Simulation summary

| compound | symmetry | case | functional | remark | theoretical lowest direct bandgap [eV] | observed |
|---|---|---|---|---|---|---|
| orthorhombic Ga3P2As | #44 | (010) surface, thickness t = 11.8 Å | RPBE | - | 1.438 | - |
| Zn2SeTe | R3m | (11-20) surface, 8.3 Å film | PBE+D3 | - | 2.117 | bulk ZnSe0.5Te0.5 (alloy, F-43m): band gap 2.12 eV |
| beta-gallium(II) selenide | #194 | isolated sheet, N = 2 layers | PBE+D3(BJ) | - | 1.570 | bulk GaSe (P63/mmc): smallest direct gap 1.97 eV (powder, diffuse reflectance) |
| monoclinic SnGeSb2Te5 | #8 | (010) surface, thickness t = 6.2 Å | HSE06 hybrid DFT | - | 1.181 | - |
| monoclinic Ru2Sb2TeS | #4 | - | HSE06 hybrid DFT | - | 1.403 | - |
| orthorhombic tungsten molybdenum oxide (WMoO6) | #38 | - | GGA-PBE | doubtful: the gap is so narrow that the bands may be crossed or inverted | 0.872 | - |
| behierite (BTaO4) | - | - | HSE06@PBE | - | 5.671 | - |
| monoclinic hafnium zirconium sulfide (HfZrS4) | #12 | - | HSE06 hybrid DFT | - | 1.509 | - |
| rhombohedral CdPSe3 | #148 | isolated sheet, N = 2 layers | PBEsol+D3 | - | 1.420 | - |
| monoclinic zinc metasilicate | #12 | (100) surface, thickness t = 5.9 Å | GGA-PBEsol | - | 2.687 | - |
| MgHf2O5 | Cmcm | (001) surface, 15.5 Å film | HSE06@PBE | - | 5.426 | - |
| monoclinic yttrium(III) chloride | #12 | isolated sheet, 1 ML | HSE06@PBE | - | 6.603 | - |
| Ti2N2O | Cmc21 | (110) surface, 10.4 Å film | GGA-PBE | doubtful: the cells may differ in a second way, such as a distortion that only some of them made, so their differences needn't come from the stated change | 1.101 | - |
| Na2HgO2 | I4/mmm | - | HSE06@PBE | - | 3.279 | - |
| BaTe | - | (110) film, about 10 Å thick, with Sr for the outermost Ba | PBE0@PBE | - | 3.315 | - |
| sapphire (aluminium oxide) | - | (0001) surface, thickness t = 4.3 Å | HSE06@PBE | - | 5.067 | bulk Al2O3 (hR10, R-3c): band gap 8.7 eV (ceramic, >99% purity) |